DFT results

GGA-PBEsol gives CsICl2 [R-3m] a lowest ω_opt(Γ) (< 0 if imaginary) of 41.71 1/cm. MACE-MPA-0 (machine-learned potential) predicts that Sc2PbSnO6 [R3] has a lowest ω_opt(Γ) (< 0 if imaginary) of 80.98 1/cm. In the lab, unstrained ZnS (phase not stated) shows an electronic permittivity of 5.13. GGA-PBEsol gives ZnS [P63mc] (on the lattice of ZnSe) a lowest ω_opt(Γ) (< 0 if imaginary) of 78.08 1/cm and a mean clamped-ion dielectric constant of 6.182. LDA gives MnCl2 [P-3m1] (remark: not the ground state) a lowest ω_opt(Γ) (< 0 if imaginary) of 151.8 1/cm. MACE-MPA-0 (machine-learned potential) predicts that A15 Zr3Sn has a lowest ω_opt(Γ) (< 0 if imaginary) of 91.82 1/cm. GGA-PBE gives L12 NbRu3 a lowest ω_opt(Γ) (< 0 if imaginary) of 134.2 1/cm. GGA-PBE predicts that a sheet of MoSSe (+2% biaxial strain in its plane) has a lowest ω_opt(Γ) (< 0 if imaginary) of 196.5 1/cm. PET-OMAD-S (machine-learned potential) gives orthorhombic Sc2PbTe4 [Pnma] a lowest ω_opt(Γ) (< 0 if imaginary) of 22.47 1/cm. LDA predicts that orthorhombic AgAs2 [Pnnm] (remark: doubtful: it relaxed to a cell whose proportions differ from the given one's by over 8%) has a lowest ω_opt(Γ) (< 0 if imaginary) of 18.33 1/cm. EAM (force field) predicts that Fe2CoPd [P4/mmm] (-4.5% biaxial strain in the (001) plane) has a lowest ω_opt(Γ) (< 0 if imaginary) of 113.7 1/cm. PET-OMat-S (machine-learned potential) predicts that IrNiGe2 [P21/m] has a lowest ω_opt(Γ) (< 0 if imaginary) of 74.14 1/cm. PET-OMAD-S (machine-learned potential) predicts that tetragonal Rb2Ge2Cl3Br3 [P-4m2] has a lowest ω_opt(Γ) (< 0 if imaginary) of -124.7 1/cm. PET-OMat-S (machine-learned potential) gives rhombohedral NaCrSe2 [R-3m] a lowest ω_opt(Γ) (< 0 if imaginary) of 117.2 1/cm. GGA-PBE predicts that cubic Li2LaCd [Fm-3m] has a lowest ω_opt(Γ) (< 0 if imaginary) of 74.45 1/cm. PBE+D3(BJ) gives trigonal ordered Zr0.5Ti0.5S2 [P-3m1] (+3% biaxial strain in the (0001) plane) a lowest ω_opt(Γ) (< 0 if imaginary) of 12.20 1/cm. PET-OMAD-S (machine-learned potential) gives trigonal In2BPSb2 [P3m1] a lowest ω_opt(Γ) (< 0 if imaginary) of 35.24 1/cm. r²SCAN gives Ga4P2AsSb [R3m] a lowest ω_opt(Γ) (< 0 if imaginary) of 43.80 1/cm. PET-OMAD-S (machine-learned potential) predicts that BaBC7 [Amm2] has a lowest ω_opt(Γ) (< 0 if imaginary) of 120.9 1/cm. GGA-PBEsol predicts that rock-salt BaS [Fm-3m] (+2% uniaxial strain along [110]) has a lowest ω_opt(Γ) (< 0 if imaginary) of 139.2 1/cm. Stillinger-Weber (force field) gives hexagonal CdTe (+0.5% biaxial strain in the (0001) plane) a lowest ω_opt(Γ) (< 0 if imaginary) of 53.33 1/cm. In experiments on unstrained LaCl3 (P63/m), the refractive index is 1.9 (at 335 nm, at emission peak wavelength). In experiments on unstrained LaCl3 (hexagonal, P63/m), the electronic permittivity is 3.71 (single crystal, in the basal plane, IR reststrahlen reflection fit). GGA-PBEsol gives hexagonal LaCl3 [P63/m] (-0.8% biaxial strain in the (0001) plane) a lowest ω_opt(Γ) (< 0 if imaginary) of 83.38 1/cm, a mean clamped-ion dielectric constant of 3.954, a mean long-wavelength refractive index of 1.989 and a birefringence n_∥ − n_⊥ relative to the optic axis of 0.088. PET-OMAD-S (machine-learned potential) gives orthorhombic Mo3NbN4 [Cmmm] a lowest ω_opt(Γ) (< 0 if imaginary) of -321.6 1/cm. PET-OMAD-S+D3(BJ) (machine-learned potential) predicts that tetragonal ZrSiTe [P4/nmm] (-3% uniaxial strain along [110]) has a lowest ω_opt(Γ) (< 0 if imaginary) of 93.89 1/cm. SevenNet-0 (machine-learned potential) predicts that orthorhombic Cd4S2SeTe [Pmmm] has a lowest ω_opt(Γ) (< 0 if imaginary) of -77.03 1/cm. In experiments on Ga0.5Al0.5N (alloy, P63mc), the electronic permittivity is 4.4 (film, in the basal plane, infrared ellipsometry). GGA-PBEsol gives CuAu-ordered Ga0.5Al0.5N [P-4m2] a lowest ω_opt(Γ) (< 0 if imaginary) of 251.5 1/cm and a mean clamped-ion dielectric constant of 5.186. PET-OMat-S (machine-learned potential) predicts that tetragonal ordered Zr0.5Ti0.5O2 [P-4m2] has a lowest ω_opt(Γ) (< 0 if imaginary) of -140.8 1/cm. PET-MAD-S 1.6 (machine-learned potential) predicts that rhombohedral HgZnSTe [R3m] has a lowest ω_opt(Γ) (< 0 if imaginary) of 32.52 1/cm. Stillinger-Weber (force field) gives trigonal CdHgSTe [P3m1] (+2% biaxial strain in the (0001) plane, other dimensions held) a lowest ω_opt(Γ) (< 0 if imaginary) of 55.15 1/cm. PET-OMat-S (machine-learned potential) gives tetragonal Cu2TlSe2 [I4/mmm] a lowest ω_opt(Γ) (< 0 if imaginary) of 32.66 1/cm. MACE-MPA-0 (machine-learned potential) gives hexagonal HfZrWC [P-6m2] a lowest ω_opt(Γ) (< 0 if imaginary) of 11.33 1/cm. GFN1-xTB (tight binding) gives tetragonal ordered Ga0.5Al0.5P [P-4m2] a lowest ω_opt(Γ) (< 0 if imaginary) of 83.41 1/cm. GGA-PBE predicts that rhombohedral ordered SnSe0.5Te0.5 [R-3m] (on the lattice of Pb2SeTe) has a lowest ω_opt(Γ) (< 0 if imaginary) of -72.04 1/cm.